crystal, symmetry, case, experiment, functional, remark, result
Ni2CuAl3, #99, +1.6% uniaxial strain along [001], -, PBEsol, -, average volume per atom 12.5 Å³ per atom
In4Te2SeS, #156, -, -, PET-OMat-S+D3(BJ) (machine-learned potential), -, bulk modulus B 27 GPa
PbRhAs2, #160, at 4 GPa, -, PBEsol, -, calculated band gap 0.00 eV
Sc2Se2Te, -, freestanding sheet, -, HSE06, -, calculated band gap 1.71 eV
NbRh3, #221, -, -, MACE-MPA-0 (machine-learned potential), -, polycrystalline longitudinal sound velocity 6.334 km s⁻¹; aggregate shear-wave velocity V_S 3.503 km s⁻¹; Θ_D (elastic) 471.6 K
SrHfCO, #160, -, -, PBE, -, a 3.429 Å; c-axis lattice parameter 17.88 Å; density 8.050 g/cm³; mean nearest-neighbor separation 2.363 Å; shortest Hf–X distance (X in the first shell) 2.222 Å; longest Hf–neighbour distance in the first coordination sphere 2.442 Å
B2 ScCu, -, -, -, rev-vdW-DF2, -, single-crystal elastic constant C44 50.28 GPa; ν_VRH 0.307; polycrystalline longitudinal sound velocity 5.303 km s⁻¹; aggregate shear-wave velocity V_S 2.797 km s⁻¹; Θ_D (elastic) 362.4 K
wurtzite AlN, P63mc, -, volume = 10.43 Å³/atom (diffraction), PBE, -, average volume per atom 10.7 Å³ per atom
Mg2OsH6, Fm-3m, +2% biaxial strain in the (111) plane, -, PBE, -, calculated band gap 3.29 eV
zeta′-Au5Sn, -, -, volume = 17.88 Å³/atom (diffraction), PW91, -, average volume per atom 18.8 Å³ per atom
Fe2CoNi, #10, -1% uniaxial strain along [010], -, PBEsol, -, net magnetization 1.86 μ_B/atom
Ru4AlGaO8, #216, -, -, PET-OMat-S (machine-learned potential), -, average volume per atom 11.0 Å³ per atom
Cr3SiO8, #47, -, -, MS2, -, calculated band gap 0.00 eV
bct Sn, #139, -, -, r²SCAN, -, average DOS within approximately ±0.2 eV of the Fermi level 0.504 states/eV per atom; average v_F 16.47 10⁵ m/s
α-Ge, -, -, volume = 22.63 Å³/atom (diffraction), r²SCAN, -, average volume per atom 22.9 Å³ per atom
t-ZrO2, -, at 6 GPa, "ZrO2 (tetragonal, P42/nmc) at ambient pressure: band gap = 5.8 eV", GW (G₀W₀@PBE), -, calculated band gap 5.53 eV
InAlSb2, R3m, -1% uniaxial strain along [0001], -, PBE, without LO-TO splitting, highest-frequency Γ mode without LO–TO splitting 302 cm-1
rock-salt CsH, Fm-3m, -, volume = 32.40 Å³/atom (diffraction), PET-MAD-S 1.6 (machine-learned potential), -, average volume per atom 32.4 Å³ per atom
CdInAlO4, #74, -, -, PBE, -, a 6.095 Å; lattice parameter b 6.434 Å; c-axis lattice parameter 8.977 Å; density 6.005 g/cm³; mean nearest-neighbor separation 2.026 Å
cryolite-type Na3YF6, -, -, -, r²SCAN, -, density 3.248 g/cm³; mean nearest-neighbor separation 2.185 Å; a 5.710 Å; lattice parameter b 5.863 Å; c-axis lattice parameter 9.899 Å; conventional unit cell angle β 123.0 deg
InAu3O2, #67, -, -, r²SCAN+D4, -, average volume per atom 18.7 Å³ per atom
GaAlSb2, #8, Cm order with 56% unlike pairs, -, PET-MAD-S 1.6 (machine-learned potential), -, average volume per atom 29.2 Å³ per atom
Ba2ZrPbO6, #123, -, -, HSE06@PBE, -, calculated band gap 1.29 eV
GaAl3O6, #146, -, -, PET-OMAD-S (machine-learned potential), -, average volume per atom 8.8 Å³ per atom
Sc6GaAlN8, P3m1, -, -, PBEsol, -, m_e* 0.52 m0
EuIn2SiGe, #107, -, -, PBE, doubtful, average DOS within approximately ±0.2 eV of the Fermi level 0.431 states/eV per atom; spin polarization P close to the Fermi level 7.85 %
LiMnSb2, P4/nmm, -, -, AM05, doubtful, average DOS within approximately ±0.2 eV of the Fermi level 0.612 states/eV per atom
Ti2Nb3N5, #187, +1.6% biaxial strain in the (0001) plane, -, LDA, -, lattice strain perpendicular to the (0001) planes -0.498 %
Fe14CoNi, #65, -, -, MACE-MPA-0 (machine-learned potential), -, ΔH_f 0.01 eV per atom
ZrTiSiGe, Pm, -, -, PBE, -, average DOS within approximately ±0.2 eV of the Fermi level 0.270 states/eV per atom
Zn4P2S, #123, -, -, PBE, -, a 5.043 Å; c-axis lattice parameter 4.982 Å; density 4.659 g/cm³; mean nearest-neighbor separation 2.495 Å
TaPO5, #15, -2.4% biaxial strain in the (100) plane, -, HSE06@PBE, -, calculated E_g (direct) 5.652 eV